| Formula | Symmetry | System | measured | Theory | Remark | Result |
|---|---|---|---|---|---|---|
| monoclinic AuPd₈Y₃ | Cm | Ag_Pd (site 4 of 4), on 1 of 24 sublattice sites | - | PET-MAD-S 1.6 (machine-learned potential) | - | ΔE_sub 0.66 eV |
| rhombohedral Al₂CuNi(11-20) | R3m | 6.8 Å thick film | - | DFT (r2SCAN) | - | density of states N(E) averaged over approximately EF ± 0.2 eV 0.649 states/eV per atom |
| tetragonal Ga₄NPAs₂(100) | I-42m | 13.3 Å thick film | - | r2SCAN+D3(BJ) | - | E_surf 1.48 J/m^2 |
| CuZn2P2O8 | P-1 | - | - | r2SCAN+D3(BJ) | - | magnetic moment per atom 0.08 μ_B/atom |
| tetragonal AlAuTe₂ | I-42d | - | - | SCAN | doubtful: it includes the strain energy of another functional's geometry | E_form -0.36 eV/atom |
| trigonal Cu₂LaSrAs₂(11-20) | P-3m1 | 8.3 Å thick film | - | r2SCAN+SOC | doubtful: the average over energy may be far from the value at the Fermi level itself, and can even change the other way | density of states N(E) averaged over approximately EF ± 0.2 eV 0.307 states/eV per atom |
| orthorhombic AlRu₃NbTi | Amm2 | - | - | DFT (r2SCAN) | - | length of lattice vector a 3.101 Å; b-axis length 4.329 Å; c-axis length 13.01 Å; calculated density 8.958 g cm⁻³; mean distance to the closest neighbouring atom 2.633 Å; shortest interatomic distance 2.595 Å |
| A-site-ordered spinel Cr₄InCuS₈ | - | - | ordered moment 2.54 μB (A-site ordered spinel (breathing pyrochlore), for Cr, 2 K, powder neutron diffraction) | DFT (LDA) | - | highest spin magnetic moment among all atomic sites 3.219 Bohr magnetons |
| tetragonal ZnAg₂La₃(110) | P4/mmm | 7.9 Å thick film | - | DFT (r2SCAN) | - | WF 3.01 eV |
| monoclinic Tl₃ClBr₂ | C2/m | I_Cl, on 1 of 5 sublattice sites | - | LAK | doubtful: it includes the strain energy of another functional's geometry | ΔE_sub 0.77 eV |
| Mo₄Nb | - | film with its surfaces parallel to the (010) planes, approximately 9 Å thick, {110} in cubic notation | - | DFT (LDA) | - | density of states N(E) averaged over approximately EF ± 0.2 eV 0.854 states/eV per atom |
| hexagonal Ni₁₂Pt₂Si₇ | P-6 | - | - | hybrid DFT (HSE06) | - | density of states N(E) averaged over approximately EF ± 0.4 eV 0.275 states/eV per atom |
| Na2CdPbO4 | P2/m | neutral Na vacancy (site 1 of 2), 32-atom cell | - | DFT-PBEsol | - | total spin magnetic moment of the cell 1 Bohr magnetons; highest spin magnetic moment among all atomic sites 0.129 Bohr magnetons |
| monoclinic ReMo₃TaS₁₀ | Cm | - | - | r2SCAN+D3(BJ) | - | E_form -1.04 eV/atom |
| AgSbH6 | Fm-3m | - | - | SevenNet-0 (machine-learned potential) | - | modulus of rigidity (Hill average) 15.43 GPa; polycrystalline Young's modulus (Hill) 44.18 GPa; elastic stiffness c11 158.1 GPa; elastic stiffness c12 81.61 GPa; elastic stiffness c44 7.51 GPa; Γ-point frequency of the computational cell's topmost phonon branch 2212 cm-1 |
| Ti4N3 | R-3m | - | - | DFT (r2SCAN) | - | length of lattice vector a 2.992 Å; c-axis length 28.91 Å |
| tetragonal RuZr₄(100) | I4/m | 11.7 Å thick film | - | r2SCAN+SOC | - | density of states N(E) averaged over approximately EF ± 0.2 eV 1.095 states/eV per atom |
| YPd6Zn5 | Cmmm | (010) surface, 6.2 Å film | - | hybrid DFT (HSE06) | - | density of states N(E) averaged over approximately EF ± 0.2 eV 0.340 states/eV per atom |
| Ta2NbWS8 | P-6m2 | neutral H interstitial, 36-atom cell | - | rVV10 | - | density of states N(E) averaged over approximately EF ± 0.4 eV 0.444 states/eV per atom |
| L21 Fe₂ZrSi | - | - | - | PBEsol+DMFT | - | largest paramagnetic-state d-shell local moment at long times 0.000 Bohr magnetons; largest instantaneous d-shell moment m_inst 1.611 Bohr magnetons |
| orthorhombic In₂NiY | Cmcm | - | - | hybrid DFT (HSE06) | - | E_form -0.56 eV/atom |
| BaSrPd2Pb6 | Amm2 | - | - | rMS-RPBEl | doubtful: it includes the strain energy of another functional's geometry | E_form -0.47 eV/atom |
| monoclinic W₂InCuO₈ | P2 | V_O⁰ (site 2 of 4), supercell size: 24 atoms | - | HSE12 | - | calculated largest gap near EF 1.984 eV; calculated occupied-unoccupied gap 1.984 eV |
| OsKOBr₄ | - | Na_K in a sheet, on 1 of 4 sublattice sites | - | hybrid DFT (HSE06) | - | highest spin magnetic moment among all atomic sites 0.205 Bohr magnetons |
| KBiTe2 | R-3m | (11-20) surface, 6.8 Å film | - | hybrid DFT (HSE06) | - | E_surf 0.41 J/m^2 |
| cubic RuMoTaTi | F-43m | Hf_Mo, on 1 of 8 sublattice sites | - | DFT-PBEsol | - | ΔE_sub 0.84 eV |
| CoNi2 | I41/amd | (001) surface, 20.7 Å film | - | BEEF-vdW | - | magnetic moment per atom 1.01 μ_B/atom |
| orthorhombic Al₃Ag₄Co | Pmm2 | - | - | DFT-PBEsol | - | density of states N(E) averaged over approximately EF ± 0.4 eV 0.458 states/eV per atom |
| tetragonal Zn₂CdSSe₂ | I-4m2 | V_Se⁰, supercell size: 30 atoms | - | PBEsol+D3 | - | calculated largest gap near EF 1.638 eV; calculated occupied-unoccupied gap 1.638 eV |
| monoclinic Zn₈Mg₃Ca | Cm | Cd_Mg (next to 3 Ca, 1 Mg and 12 Zn), on 1 of 9 sublattice sites | - | r2SCAN+SOC | - | density of states N(E) averaged over approximately EF ± 0.4 eV 0.285 states/eV per atom |
| TiCo | - | (001) film, about 8 Å thick | - | BEEF-vdW | - | density of states N(E) averaged over approximately EF ± 0.2 eV 0.909 states/eV per atom |
| Y2Cr2CSi2 | C2/m | Ge substituting for Si, 1 in 8 | - | r2SCAN+rVV10 | doubtful: it includes the strain energy of another functional's geometry | ΔE_sub 0.06 eV |